Mg2Sn2PAs3 in C2 | optB86b-vdW | mean atomic volume: 27.3 Å3/atom
Co2NiGe2 (cobalt nickel germanide) in R3m | SevenNet-l3i5 (machine-learned potential) | mean atomic volume: 12.1 Å3/atom
Ti2Pt2NiCuAl2 in P-4m2 | DFT-r2SCAN | mean atomic volume: 14.1 Å3/atom
intermetallic Pd5AuCu2 in I4/mmm | r2SCAN+SOC | mean atomic volume: 14.4 Å3/atom
wurtzite CdS in P63mc, +2% uniaxial strain along [0001] | AM05 | mean atomic volume: 25.2 Å3/atom; vs experimental value: unstrained CdS (P63mc): volume = 25.12 Å³/atom (diffraction)
BaSrF4 in P4/mmm, 1 + 1 superlattice | DFT-PBEsol | mean atomic volume: 17.6 Å3/atom
Cd3HgSb4As4 in R3m, biaxial ε∥ = +4.5%, (0001) plane | r2SCAN-L | mean atomic volume: 28.7 Å3/atom
Ba3GeO in Imma | DFT-r2SCAN | mean atomic volume: 31.0 Å3/atom
intermetallic RuAl7 in P4/mmm | DFT-PBEsol | mean atomic volume: 15.1 Å3/atom
LuTi2InC (lutetium titanium indium carbide) in P4/mmm | DFT (LDA) | mean atomic volume: 16.3 Å3/atom
Ba2PtSe (barium platinum selenide) in R-3m | vdW-DF-cx | mean atomic volume: 34.0 Å3/atom
InGa2NAs2 in Cm | DFT-PBEsol | mean atomic volume: 19.8 Å3/atom
HfB (hafnium boride) in P21/m | MACE-MPA-0 (machine-learned potential) | mean atomic volume: 12.7 Å3/atom
Sr3Al2As4 in C2/m | DFT-PBEsol | mean atomic volume: 25.8 Å3/atom
intermetallic MgLa2Ag in Fm-3m | DFT-HSE06 | mean atomic volume: 30.1 Å3/atom
intermetallic Fe8In in I4/mmm | DFT-r2SCAN | mean atomic volume: 12.8 Å3/atom
intermetallic MgHfRh4Zn2 in P4/mmm | MACE-MPA-0 (machine-learned potential) | mean atomic volume: 14.9 Å3/atom
Zn5SnSi (zinc tin silicide) in P4/mmm | DFT (LDA) | mean atomic volume: 16.6 Å3/atom
intermetallic Ta3Ni2 in I4/mmm | DFT-HSE06 | mean atomic volume: 15.1 Å3/atom
Sc6YGaO12 (scandium yttrium gallium oxide) in R-3 | HSEsol | mean atomic volume: 11.7 Å3/atom
Ti2GaGe3 (titanium gallium germanide) in Amm2, biaxial ε∥ = +2.4%, (001) plane | DFT-PBEsol | mean atomic volume: 16.1 Å3/atom
magnetite (Fe3O4) in Fd-3m, at a pressure of 15 GPa | r2SCAN+rVV10 | mean atomic volume: 10.0 Å3/atom; vs experimental value: Fe3O4 (Fd-3m) at ambient pressure: volume = 10.56 Å³/atom (diffraction)
AuCu4Sn3 in Pmm2 | DFT-PBEsol | mean atomic volume: 17.7 Å3/atom
intermetallic HfTiPd6Zn4 in I4/mmm | DFT-r2SCAN | mean atomic volume: 14.8 Å3/atom